Calculated properties

formula  space group  method  calculated min. direct gap [eV]  measured
chalcopyrite magnesium silicon nitride  I-42d, no. 122  DFT (LDA)  3.567  MgSiN2 (Pna21): smallest direct gap 6.35 eV (film, optical transmittance)
trigonal Ga5Al3N8  P3m1, no. 156  WC  2.516  -